Calculated properties

Calculations on a (110)-oriented slab of Si2N2O (about 14 Å thick, with Sb for the outermost N) with revPBE+D3 yield a calculated direct gap Eg,dir of 1.830 eV.
With PET-MAD-S 1.6 (machine-learned potential), we obtain for a (110)-oriented surface of beta1-ZnNi (11.5 Å film) a surface formation energy of 1.83 J/m2.
With DFT (LDA), we obtain for the (001) surface of Ta2V (Fmmm) (6.6 Å film) a WF of 4.65 eV.
Calculations on a (001)-oriented surface of monoclinic Ag2CO3 (14.8 Å film) with DFT (r2SCAN) yield an electron affinity χ of 5.37 eV.
Calculations on Al4N3P (#215) with DFT (r2SCAN) yield a unit-cell edge length a of 4.654 angstrom.
Calculations on a (11-20)-oriented surface of ordered Hf0.5Zr0.5N (#187) (4.7 Å film) with DFT (PBE) yield a WF of 3.07 eV.
Calculations on monoclinic ferroelectric SnPS3 with rVV10 yield a unit-cell edge length a of 6.675 angstrom, a lattice constant b of 7.526 angstrom and a lattice constant c of 11.39 angstrom. Experimentally, it has a = 6.529, b = 7.485, c = 11.317 Å (on the paper's own axes).
With DFT (PBEsol), we obtain for a neutral oxygen interstitial defect (O_i) in W2B (#140) (under -2% of biaxial strain in the (001) plane, 24-atom cell) a near-Fermi-level density of states (DOS, window half-width ≈ 0.4 eV) of 0.506 states/eV per atom.
Calculations on NiLaSi (#109) with DFT (PBE) yield a near-Fermi-level density of states (DOS, window half-width ≈ 0.2 eV) of 0.746 states/eV per atom.
Calculations on the (11-20) surface of Bh CoPt (P-6m2) (8.0 Å film) with DFT (PBEsol) yield a magnetic moment of 1.16 μB per atom.
Calculations on a neutral In-on-Sc antisite in ScAl2InO6 (R3) (40-atom cell, from the pure elements) with MS2 (remark: doubtful: it includes the strain energy of another functional's geometry) yield a defect formation energy of 4.98 eV.
With DFT (r2SCAN), we obtain for a (110)-oriented surface of MoWGe2Si2 (#12) (6.0 Å film) a near-Fermi-level density of states (DOS, window half-width ≈ 0.2 eV) of 0.608 states/eV per atom.
Calculations on a (100)-oriented surface of NbTiO4 (#65) (10.0 Å film) with DFT (PBE) yield an average nearest-neighbour interatomic distance of 1.932 angstrom, a distance between the top and bottom atomic planes of the slab of 9.187 angstrom and a smallest interatomic separation of 1.831 angstrom.
With DFT (PBE), we obtain for a (0001)-oriented surface of hexagonal Na3Sb (18.9 Å film) an electron affinity χ of 2.28 eV. When Na3Sb (hexagonal, P63/mmc) is measured, the electron affinity is 2.5 eV (n-type).
Calculations on a neutral carbon vacancy (VC) in 2H-SiC (under +1.5% of biaxial strain in the (0001) plane, 36-atom cell, C-rich) with PBE+D3 (remark: doubtful: it includes the strain energy of another functional's geometry) yield a defect formation energy of 5.12 eV.
With PET-MAD-S 1.6 (machine-learned potential), we obtain for Al4Li9 (#2) a volume of 16.8 Å³/atom. As measured, Al4Li9 (C2/m) has a volume of 17.16 Å³/atom (298 K, diffraction).
With DFT (PBE), we obtain for a (110) film of BP (about 10 Å thick, with Sb for the outermost P) a calculated E_gap of 0.00 eV.
With r2SCAN+rVV10, we obtain for CoPtO2 (#166) (remark: doubtful) a near-Fermi-level density of states (DOS, window half-width ≈ 0.2 eV) of 0.124 states/eV per atom.
Calculations on CoFe4 (#12) with DFT (PBEsol) yield a spin polarisation in the vicinity of the Fermi level of 12.44 % and a maximum atom-resolved spin moment of 2.397 Bohr magnetons.
Calculations on a (101)-oriented surface of CuO (#131) (10.1 Å film) with DFT (PBE) yield a WF of 5.32 eV. Measurements on CuO (C2/c) find a work function of 5.34 eV (photoemission).
With DFT (PBEsol), we obtain for neutral titanium on the lead site (TiPb) in tetragonal perovskite TiPbO3 (30-atom cell) an average outward breathing displacement of the defect's nearest neighbours of -0.053 angstrom and a maximum host-atom displacement Δr_max of 0.132 angstrom.
Calculations on a sheet of MgCdCl4 (C2/m) (1 layer) with DFT (LDA) yield a calculated E_gap of 3.93 eV.
Calculations on the (100) surface of Ga3AsSb2 (I-4m2) (8.4 Å film) with rSCAN (remark: doubtful: it includes the strain energy of another functional's geometry) yield a surface formation energy of 0.57 J/m2.
With DFT (LDA), we obtain for a (100)-oriented surface of Al2InP2As (#44) (8.0 Å film) (remark: doubtful: it includes the strain energy of another functional's geometry) a surface formation energy of 0.90 J/m2.